r2SCAN+rVV10 gives hexagonal MoTaTe$_4$ (P$\bar{6}$m2) ((0001) biaxial strain, ε = +1.2%) a mean density of states in a window of roughly ±0.2 eV centred on E$_F$ of 0.497 states/eV per atom.
DFT (PBE) predicts that A15 PbV$_3$ (uniaxial strain ε = +1.6% along [111]) has a mean density of states in a window of roughly ±0.2 eV centred on E$_F$ of 1.346 states/eV per atom, an E$_{strained}$ − E$_{unstrained}$ of -0.035 meV/atom and a uniaxial stress (+ tensile, − compressive) of 0.218 GPa.
DFT (PBEsol) predicts that trigonal Au$_2$Mn$_3$PtSb$_3$ (P3m1) has a mean density of states in a window of roughly ±0.2 eV centred on E$_F$ of 0.313 states/eV per atom, a spin polarization around the Fermi energy of 1.46 % and a maximum local spin moment of 4.095 μ_B.
RPBE predicts that trigonal SSe$_2$V$_2$ (P$\bar{3}$m1) (4 GPa) has a mean density of states in a window of roughly ±0.2 eV centred on E$_F$ of 0.702 states/eV per atom and a maximum local spin moment of 0.000 μ_B.
DFT (PBE) gives B2 rhodium aluminide a mean density of states in a window of roughly ±0.2 eV centred on E$_F$ of 0.297 states/eV per atom and an avg. Fermi velocity v$_F$ of 5.397 10⁵ m/s.
r2SCAN meta-GGA gives tetragonal Ag$_2$NiZn (P4/mmm) a mean density of states in a window of roughly ±0.2 eV centred on E$_F$ of 0.283 states/eV per atom and an avg. Fermi velocity v$_F$ of 6.680 10⁵ m/s.
DFT (PBEsol) gives W3Al (Pm-3n) a mean density of states in a window of roughly ±0.2 eV centred on E$_F$ of 0.411 states/eV per atom, a shear modulus (VRH average) of 151.2 GPa, a VRH Young's modulus of 381.7 GPa, a C11 of 538.2 GPa, a C44 of 124.0 GPa and a Poisson's ratio (Voigt–Reuss–Hill average) of 0.263.
DFT (PBEsol) predicts that monoclinic ordered Sn$_{0.75}$Ge$_{0.25}$ (C2/m) (uniaxial strain ε = -0.75% along [100]) has a mean density of states in a window of roughly ±0.2 eV centred on E$_F$ of 0.445 states/eV per atom, an E$_{strained}$ − E$_{unstrained}$ of 0.352 meV/atom and a uniaxial stress (+ tensile, − compressive) of -0.541 GPa.
WC predicts that a sheet of V2GeO2 has a mean density of states in a window of roughly ±0.2 eV centred on E$_F$ of 0.850 states/eV per atom, a spin polarization around the Fermi energy of 53.51 % and a maximum local spin moment of 0.638 μ_B.
DFT (PBEsol) gives Mo3Fe3Sn2 (Amm2) a mean density of states in a window of roughly ±0.2 eV centred on E$_F$ of 0.639 states/eV per atom, a spin polarization around the Fermi energy of 1.42 % and a maximum local spin moment of 2.242 μ_B.
DFT (PBE) predicts that TiS (P63/mmc) (-0.5% uniaxial strain along [0001]) has a mean density of states in a window of roughly ±0.2 eV centred on E$_F$ of 0.633 states/eV per atom, an avg. Fermi velocity v$_F$ of 2.706 10⁵ m/s, an E$_{strained}$ − E$_{unstrained}$ of 0.325 meV/atom and a uniaxial stress (+ tensile, − compressive) of -1.149 GPa.
DFT-LDA predicts that cubic iron palladium (Pm$\bar{3}$m) (remark: not the ground state) has a mean density of states in a window of roughly ±0.2 eV centred on E$_F$ of 1.500 states/eV per atom, an avg. Fermi velocity v$_F$ of 2.656 10⁵ m/s, a spin polarization around the Fermi energy of -87.22 % and a maximum local spin moment of 2.862 μ_B. Experiment gives FePd (P4/mmm) an ordered moment of 3.01 μB (for Fe, extrapolated from room temperature to 0 K, by neutron diffraction).
DFT (PBE) predicts that tetragonal Al$_2$CuIr (P4/mmm) ((100) biaxial strain, ε = -2%) has a mean density of states in a window of roughly ±0.2 eV centred on E$_F$ of 0.313 states/eV per atom, an E$_{strained}$ − E$_{unstrained}$ of 7.506 meV/atom and an average in-plane stress (tensile positive) of -4.223 GPa.
PW91 gives Heusler InMnNi$_2$ ((001) biaxial strain, ε = -0.8%) a mean density of states in a window of roughly ±0.2 eV centred on E$_F$ of 0.686 states/eV per atom, an avg. Fermi velocity v$_F$ of 4.639 10⁵ m/s, a spin polarization around the Fermi energy of -35.83 % and a maximum local spin moment of 3.585 μ_B. Experimentally, unstrained InMnNi2 (Fm-3m) has an ordered moment of 3.7 μB (for Mn, 15 K, XMCD).
DFT (PBE) gives cubic copper (Fm$\bar{3}$m) a mean density of states in a window of roughly ±0.2 eV centred on E$_F$ of 0.304 states/eV per atom, an avg. Fermi velocity v$_F$ of 10.91 10⁵ m/s, a shear modulus (VRH average) of 50.36 GPa, a VRH Young's modulus of 134.8 GPa, a C11 of 173.7 GPa and a C12 of 121.8 GPa. When Cu (Fm-3m) is measured, the shear modulus is 44.1 GPa (polycrystal, 298 K, annealed), the Young's modulus is 124 GPa (wire), the C11 is 168.4 GPa (single crystal, 300 K) and the C12 is 121 GPa (fcc, single crystal).
DFT (PBEsol) predicts that orthorhombic FeNi$_3$ (Pmmn) (+1.5% shear deformation between [100] and [001]) has a mean density of states in a window of roughly ±0.2 eV centred on E$_F$ of 0.862 states/eV per atom, a spin polarization around the Fermi energy of -62.94 %, a maximum local spin moment of 2.712 μ_B, an E$_{strained}$ − E$_{unstrained}$ of 0.599 meV/atom and a stress in shear of 1.209 GPa. When unstrained Fe0.25Ni0.75 (Pm-3m) is measured, the ordered moment is 3.1 μB (single crystal, for Fe, 300 K, atomically ordered, neutron scattering).
r2SCAN meta-GGA predicts that CuAl2-type AgIn$_2$ ((001) biaxial strain, ε = -0.8%) (remark: doubtful: the k-mesh, or the interpolation on it, may be too coarse) has a mean density of states in a window of roughly ±0.2 eV centred on E$_F$ of 0.370 states/eV per atom, an E$_{strained}$ − E$_{unstrained}$ of 0.944 meV/atom and an average in-plane stress (tensile positive) of -0.914 GPa.
DFT-LDA predicts that trigonal iron ditelluride (P$\bar{3}$m1) (remark: not the ground state) has a mean density of states in a window of roughly ±0.2 eV centred on E$_F$ of 1.167 states/eV per atom, an avg. Fermi velocity v$_F$ of 2.467 10⁵ m/s, a spin polarization around the Fermi energy of -64.33 % and a maximum local spin moment of 1.169 μ_B.
DFT (PBEsol) predicts that tetragonal CuFe$_2$S$_4$Sc (P4/mmm) (using the ScCuMn$_2$S$_4$ cell parameters) has a mean density of states in a window of roughly ±0.2 eV centred on E$_F$ of 0.585 states/eV per atom, a spin polarization around the Fermi energy of 6.81 % and a maximum local spin moment of 2.267 μ_B.
PW91 predicts that monoclinic ordered TiSi$_{0.75}$Ge$_{0.25}$ (P2/m) (biaxially strained by +2.4% in the (001) plane, cell otherwise fixed) has a mean density of states in a window of roughly ±0.2 eV centred on E$_F$ of 0.550 states/eV per atom.
WC predicts that TaWS3Te (P3m1) has a mean density of states in a window of roughly ±0.2 eV centred on E$_F$ of 0.431 states/eV per atom.
optB86b-vdW gives cubic molybdenum monocarbide a mean density of states in a window of roughly ±0.2 eV centred on E$_F$ of 0.640 states/eV per atom and an avg. Fermi velocity v$_F$ of 5.801 10⁵ m/s.
DFT (PBE) gives hexagonal ordered Hf$_{0.5}$Zr$_{0.5}$ (P$\bar{6}$m2) ((0001) biaxial strain, ε = +3%) a mean density of states in a window of roughly ±0.2 eV centred on E$_F$ of 0.888 states/eV per atom, an avg. Fermi velocity v$_F$ of 3.300 10⁵ m/s, an E$_{strained}$ − E$_{unstrained}$ of 22.30 meV/atom and an average in-plane stress (tensile positive) of 4.941 GPa.
LDA (VWN) gives hexagonal C$_2$Cr$_3$N (P$\bar{6}$2m) ((0001) biaxial strain, ε = -1.6%) (remark: doubtful) a mean density of states in a window of roughly ±0.2 eV centred on E$_F$ of 0.403 states/eV per atom.